DFT results

DFT (LDA) run on B4NP2As [No. 25] finished: E_f = -0.27 eV/atom
DFT-PBEsol run on Co4PdCu [No. 174], ε_[11-20] = -0.8%, uniaxial finished: mean strain normal to the load axis = 0.267 %
DFT-r2SCAN run on Mg2ZnAl [P63/mmc] finished: mass per unit volume = 3.094 g/cm^3, mean nearest-neighbor separation = 2.748 angstrom, lattice parameter along the a axis = 4.452 angstrom, lattice constant c = 8.818 angstrom, average distance from the Zn site to its 11 nearest neighbors = 2.852 angstrom
DFT-PBEsol run on Sc3Cu2Cd [No. 123] finished: C33 = 113.9 GPa, C44 = 59.69 GPa, VRH Poisson's ratio = 0.302, longitudinal wave speed cL in a polycrystal = 4.973 km/s, polycrystalline transverse sound velocity = 2.646 km/s, Debye temperature (elastic) = 335.6 K
PBEsol+SOC run on NbCr3C4 [Pm-3m], -1% biaxial strain in the (001) plane finished: magnetic moment = 0.31 μB per atom
optB88-vdW run on LaAuO2 [No. 58] (remark: doubtful) finished: direction-averaged hole mass mh (harmonic mean) = 1.029 m_0
DFT-PBEsol run on TiTe3 [No. 123] finished: magnetic moment = 0.49 μB per atom
DFT-r2SCAN run on Fr8ZrSnTe8 [No. 38] finished: atomic volume = 54.2 Å3/atom
DFT-PBEsol run on V4AgAuS8 [No. 8], P = 4.5 GPa finished: atomic volume = 17.5 Å3/atom
HISS run on CrAu4 [No. 87], collinear up-up-down state finished: theoretical band gap = 0.00 eV
DFT-PBEsol run on VCrPt6 [No. 187] finished: C44 = 64.03 GPa, VRH Poisson's ratio = 0.354, longitudinal wave speed cL in a polycrystal = 4.567 km/s, polycrystalline transverse sound velocity = 2.170 km/s, Debye temperature (elastic) = 298.6 K
DFT-PBEsol run on CdS [No. 160], P = 3 GPa finished: atomic volume = 23.6 Å3/atom; vs measured: CdS (F-43m) at ambient pressure: volume 24.81 Å³/atom (diffraction)
MACE-MPA-0 (machine-learned potential) run on BaMg3O4 [No. 65] finished: lowest ω_opt(Γ) (< 0 if imaginary) = -159.8 1/cm
DFT-PBEsol run on Fe2Pt2PdNi2 [C2/m], +1% uniaxial strain along [001] finished: density of states within about 0.2 eV of the Fermi energy = 0.913 states/eV per atom, near-EF spin polarization = -50.24 %, largest local spin magnetic moment μ_spin = 2.853 Bohr magnetons, E(ε) − E(0) = 0.716 meV per atom, tension-positive uniaxial stress = 1.891 GPa
GLLB-SC run on ScCuSe2 [No. 166] finished: direction-averaged hole mass mh (harmonic mean) = 0.445 m_0
DFT-PBEsol run on K2PdO2 [No. 36] (remark: doubtful) finished: optical reflectivity at a wavelength of 589 nm = 18.44 %, 589 nm extinction coefficient = 0.069
DFT-r2SCAN run on TiAl3Cu12 [Fmm2], -0.5% uniaxial strain along [100] finished: longest Cu–neighbour distance in the first coordination sphere = 2.658 angstrom, mean strain normal to the load axis = 0.123 %
rVV10 run on C9H3F2NO2S [No. 15] finished: atomic volume = 11.5 Å3/atom
GW (G₀W₀@r²SCAN) run on LiTaSe3 [R3c] finished: theoretical band gap = 1.09 eV
DFT-HSE06 run on Sn2O [No. 136] finished: atomic volume = 21.4 Å3/atom
DFT-r2SCAN run on KTlCdSnS4 [No. 23] finished: bulk modulus K = 29 GPa
rSCAN run on NbRhAl5 [No. 123] finished: E_f = -0.55 eV/atom
DFT-PBEsol run on Ni2CuAl4 [R-3m] finished: atomic volume = 13.3 Å3/atom
MS0 run on ScTi2AlO6 [No. 146], lattice fixed to that of ScTi2VO6 finished: theoretical band gap = 0.00 eV
DFT-PBEsol run on MnBr2 [P4/nbm] (remark: doubtful: differences from other cells or methods may come from unequal k-meshes, smearings or other settings) finished: largest local spin magnetic moment μ_spin = 4.537 Bohr magnetons; vs measured: MnBr2 (CdI2 type, P-3m1): ordered moment 5 μB (for Mn)
rVV10 run on Hf4VS8Te2 [P3m1] finished: bulk modulus K = 36 GPa
vdW-DF-C09 run on MoCo3SiGe3 [No. 1] finished: density of states within about 0.2 eV of the Fermi energy = 0.818 states/eV per atom
DFT-PBEsol run on Mn23C6 [No. 225], P = 4.5 GPa (remark: doubtful) finished: theoretical band gap = 0.00 eV
DFT-PBEsol run on ZnBe4S2Se3 [No. 119] finished: atomic volume = 16.8 Å3/atom
DFT-PBEsol run on Hf4MoGa [No. 124] finished: atomic volume = 19.5 Å3/atom
BEEF-vdW run on bcc Pd finished: theoretical band gap = 0.00 eV; vs measured: Pd (phase not stated): band gap 0 eV (a metal, no gap)
SevenNet-0 (machine-learned potential) run on rock-salt TaN (remark: without LO-TO splitting) finished: highest phonon wavenumber at q = 0 (without LO–TO splitting) = 407 1/cm